First-principles data

SrCaBe4N4 in P-3m1, ion: Mn2+, site: Sr
functional: a hybrid's calculation of manganese's light (HSE06 ΔSCF on r²SCAN+U's structure, scaled to measurement)
remark: relaxed in a mixed state, so perhaps too high
energy of Mn²⁺'s emission: 1.508 eV

LuBiO$_3$ in No. 161
functional: r2SCAN meta-GGA
density: 9.41 g/cm³
energy above competing phases: 42 meV/atom
cohesive energy: 5.56 eV/atom